La5FeRe3O16 (P-1): theory against experiment

Curie-Weiss temperature: experiment: -84 K (pillared perovskite) | calculated: r2SCAN -367 K
Volume: experiment: 12.91 Å³/atom (diffraction) | calculated: r2SCAN+U 13 Å³/atom